Simulation summary

* CoFe, thin (010)-oriented layer, approximately 10 Å thick, {110} in cubic notation, with titanium replacing the outermost iron: GGA-PBEsol (remark: doubtful) electronic DOS in a window of about ±0.2 eV centered on the Fermi energy 1.033 states/eV per atom, spin polarization around the Fermi energy -35.71 %, largest local spin magnetic moment μ_spin 2.597 μB
* TaSe2, 2D form: DFT-LDA (remark: doubtful) electronic DOS in a window of about ±0.4 eV centered on the Fermi energy 0.647 states/eV per atom
* K3CO3F (space group R-3c), neutral F vacancy, 32-atom cell: GGA-PBE calculated max. energy gap near E_F 2.649 eV, calculated highest occupied to lowest unoccupied eigenvalue gap 0.264 eV
* ZnCd2Hg3S3Te3(010) (space group Cm, monoclinic), film thickness 19.5 Å: Stillinger-Weber (force field) surface energy per unit area 0.6 J m⁻²
* Ba4In2S5Te2 (space group P4/mbm, tetragonal): GGA-PBE lattice parameter a 8.488 angstrom, c 11.16 angstrom [measured: a = 8.367, c = 11.04 Å (X-ray diffraction at room temperature)]
* InAlO3 (space group C2/m): MACE-MPA-0+D3(BJ) (machine-learned potential) formation energy from the elements -2.5 eV/atom
* FeRu3 (space group Pm-3m, cubic): revPBE (remark: doubtful: it includes the strain energy of another functional's geometry) formation energy from the elements 0.2 eV/atom
* W3GeSi5 (space group Fmm2, orthorhombic): MACE-MPA-0 (machine-learned potential) (remark: without LO-TO splitting) highest Γ-point phonon frequency 394 cm⁻¹
* In2GaAl3N6 (space group Cm, monoclinic), O_N (next to 3 Al and 1 In), site fraction 1/18: r2SCAN+D4 (remark: doubtful: it includes the strain energy of another functional's geometry) substitutional energy -1.2 eV
* B2 ScAg(110) (space group Pm-3m, cubic), film thickness 12.0 Å: GGA-PBEsol surface energy per unit area 1.3 J m⁻²
* CsSb2S4 (space group P-1, triclinic), neutral V_Cs, supercell of 28 atoms: GGA-PBE average outward displacement of the defect's nearest neighbors 0.065 angstrom, maximum atomic displacement in the host lattice 0.671 angstrom
* HfZrAs3Se (space group Cmm2), Si substituting for As (5-fold site), under +3% of biaxial strain in the (110) plane (on the ordered crystal's own axes), 1 in 12: r²SCAN (remark: doubtful: it includes the strain energy of another functional's geometry) substitutional energy 1.7 eV
* TiN, thin (11-20)-oriented layer, with a thickness of about 7 Å: GGA-PBEsol electronic DOS in a window of about ±0.2 eV centered on the Fermi energy 0.619 states/eV per atom, spin polarization around the Fermi energy -4.94 %, largest local spin magnetic moment μ_spin 0.308 μB
* zinc-blende InP(110) (space group F-43m, cubic), film thickness 4.2 Å: GGA-PBE E_vac − E_CBM 3.6 eV [measured: electron affinity 4.38 eV (single crystal, (110) face, photoelectric threshold minus gap)]
* LaSbTe (space group P4/nmm, tetragonal), neutral Sb_Te, supercell of 24 atoms: GGA-PBEsol (remark: doubtful) electronic DOS in a window of about ±0.4 eV centered on the Fermi energy 0.305 states/eV per atom
* GeSiO4 (space group Cmmm), neutral Ge-on-Si antisite, 24-atom cell, from the pure elements: PBE+D3(BJ) (remark: doubtful: it includes the strain energy of another functional's geometry) energy of formation 3.1 eV
* ordered AlAs0.5P0.5 (space group P-4m2, tetragonal): GGA-PBE atomic volume 23 A^3/atom
* ordered AlP0.5Sb0.5(11-20) (space group R3m, rhombohedral), film thickness 4.1 Å: PBE0@PBE calculated direct gap E_g,dir 3.302 eV
* BiBr (space group C2/m, monoclinic): r2SCAN+D3(BJ) density 6.843 g cm⁻³, ⟨d_NN⟩ 2.940 angstrom, lattice parameter a 13.72 angstrom, b 4.238 angstrom, c 10.21 angstrom, lattice angle β of the conventional cell 109.2 deg
* NbNiAl2 (space group I-4m2), (100) surface, 5.7 Å film: GGA-PBE work function φ 4.2 eV
* rutile VO2 (space group P42/mnm), (100) surface, 9.1 Å film: r²SCAN (remark: doubtful: it includes the strain energy of another functional's geometry) surface energy per unit area 0.8 J m⁻²
* EuRu4P12 (space group Im-3), neutral Eu interstitial, 34-atom cell: DFT-LDA (remark: doubtful) electronic DOS in a window of about ±0.4 eV centered on the Fermi energy 0.411 states/eV per atom, spin polarization around the Fermi energy 62.36 %
* ordered WS0.25Se1.75 (space group P3m1, trigonal): PBE+D3(BJ) lattice parameter a 3.264 angstrom, c 25.42 angstrom
* AlCu(10-10) (space group R-3m, rhombohedral), film thickness 4.0 Å: GGA-PBEsol electronic DOS in a window of about ±0.2 eV centered on the Fermi energy 0.476 states/eV per atom
* Mg5CdSSe2Te3 (space group Cm, monoclinic): GGA-PBE density 3.688 g cm⁻³, ⟨d_NN⟩ 2.621 angstrom, lattice parameter a 16.24 angstrom, b 4.423 angstrom, c 10.48 angstrom, lattice angle β of the conventional cell 105.3 deg
* ordered RhGe0.5Si0.5(100) (space group Pmn2_1, orthorhombic), film thickness 4.8 Å: GGA-PBE calculated bandgap 0.0 eV
* marcasite-type RuP2(010), film thickness 11.7 Å: GGA-PBE E_vac − E_CBM 5.0 eV
* K2WBr3Cl3 (space group Fmm2, orthorhombic): PET-OMat-S (machine-learned potential) (remark: doubtful: the cell and its end members may not have kept one structure) K2WCl6–K2WBr6 mixing energy (Fm-3m endmembers as reference) 1.459 meV atom⁻¹
* NiSe(11-20) (space group R3m, rhombohedral), film thickness 19.7 Å: GGA-PBEsol electronic DOS in a window of about ±0.2 eV centered on the Fermi energy 0.518 states/eV per atom
* ordered Sc0.6Al0.4N (space group R-3m, rhombohedral), neutral Al_Sc (site 2 of 2), supercell of 40 atoms: GGA-PBE average outward displacement of the defect's nearest neighbors -0.068 angstrom, maximum atomic displacement in the host lattice 0.084 angstrom
* ordered Sn0.5Si0.5O2(010) (space group Cmmm, orthorhombic), film thickness 9.7 Å: GGA-PBEsol ionisation energy 7.0 eV
* W2MoReS8 (space group Pmm2): DFT-LDA electronic DOS in a window of about ±0.4 eV centered on the Fermi energy 0.256 states/eV per atom